1. NbS2Cl2 [C2/m, #12], ε_[001] = -3.6%, uniaxial: MACE-MPA-0+D3(BJ) (machine-learned potential) mean atomic volume 21.2 Å³ per atom [measured: unstrained NbS2Cl2 (C2/m): volume 21.90 Å³/atom (diffraction)]
2. HfTaNb2N4 [P-6m2, #187], ordered, space group P-6m2, 40% unlike pairs: PET-OMat-S (machine-learned potential) mean atomic volume 11.0 Å³ per atom